Formula  Symmetry  Case  Method  Remark  Result  observed
tetragonal BiAu2Pt2Ba2AsP2  P4mm, No. 99  -  SOGGA11  doubtful  density of states within about 0.2 eV of the Fermi energy 0.309 states/eV per atom  -
tetragonal Au4Ti  I4/m, No. 87  +1.5% uniaxial deformation along [110]  DFT-PBEsol  -  density of states within about 0.2 eV of the Fermi energy 0.639 states/eV per atom; strain energy 1.109 meV atom⁻¹; uniaxial stress σ (positive in tension) 1.526 GPa  -
monoclinic InAu  P21/m, No. 11  -  DFT (LDA)  -  density of states within about 0.2 eV of the Fermi energy 0.281 states/eV per atom; avg. Fermi velocity vF 11.34 10⁵ m/s  -
tetragonal CmSe2  P4/nmm, No. 129  -  DFT-HSE06  -  density of states within about 0.2 eV of the Fermi energy 0.134 states/eV per atom; spin polarization P close to the Fermi level 8.75 %; highest spin magnetic moment among all atomic sites 6.827 μB  -
tetragonal ZnAu2LaGe  P4/nmm, No. 129  cell parameters taken from LaAu2ZnSn  DFT-PBEsol  doubtful  density of states within about 0.2 eV of the Fermi energy 0.492 states/eV per atom  -
cubic GaMn3  Fm-3m, No. 225  (111) plane strained biaxially by +2%  DFT (LDA)  -  density of states within about 0.2 eV of the Fermi energy 1.141 states/eV per atom; avg. Fermi velocity vF 1.598 10⁵ m/s; highest spin magnetic moment among all atomic sites 2.033 μB; magnetocrystalline anisotropy energy (MAE, easy axis positive) -0.005 meV atom⁻¹; MAE per unit volume (positive for easy-axis anisotropy) -0.074 MJ/m³; orbital magnetic moment of the most magnetic element 0.029 μB  unstrained GaMn3 (D0_22, I4/mmm): magnetic anisotropy constant 1 MJ/m³ (298 K); unstrained GaMn3 (I4/mmm): ordered moment 3 μB (powder, for Mn, neutron diffraction)
rhombohedral ordered In0.25Ga0.75Ni  R-3m, No. 166  -  WC  -  density of states within about 0.2 eV of the Fermi energy 0.449 states/eV per atom  -
rhombohedral ZnGeH6  R-3, No. 148  -  r²SCAN+D3(BJ)  -  density of states within about 0.2 eV of the Fermi energy 0.108 states/eV per atom  -
orthorhombic NbSc4P5  Immm, No. 71  -  r²SCAN-L  -  density of states within about 0.2 eV of the Fermi energy 0.273 states/eV per atom  -
orthorhombic Pt2Mg4YSr  Amm2, No. 38  -  DFT-PBEsol  -  density of states within about 0.2 eV of the Fermi energy 0.574 states/eV per atom  -
tetragonal Al3Ru2Mn  P4/mmm, No. 123  -  DFT-HSE06  -  density of states within about 0.2 eV of the Fermi energy 0.323 states/eV per atom; spin polarization P close to the Fermi level -45.44 %; highest spin magnetic moment among all atomic sites 4.004 μB  -
cubic FeMoV2  Fm-3m, No. 225  -  DFT-r2SCAN  -  density of states within about 0.2 eV of the Fermi energy 0.381 states/eV per atom; G_Hill 119.3 GPa; VRH Young's modulus 307.5 GPa; elastic stiffness constant C11 475.6 GPa; elastic stiffness constant C12 126.0 GPa; elastic stiffness constant C44 92.00 GPa  -
hexagonal ordered Mg0.875Cd0.125  P-6m2, No. 187  -  OFR2  doubtful  density of states within about 0.2 eV of the Fermi energy 0.301 states/eV per atom  -
Li7Cu  Cmmm  -  HSEsol  doubtful: the k-mesh, or the interpolation on it, may be too coarse  density of states within about 0.2 eV of the Fermi energy 0.376 states/eV per atom  -
tetragonal Ga5InAg  P4/mmm, No. 123  -  MS-PBEl  -  density of states within about 0.2 eV of the Fermi energy 0.379 states/eV per atom  -
trigonal Y2N3  P-3m1, No. 164  -  DFT (LDA)  -  density of states within about 0.2 eV of the Fermi energy 1.215 states/eV per atom  -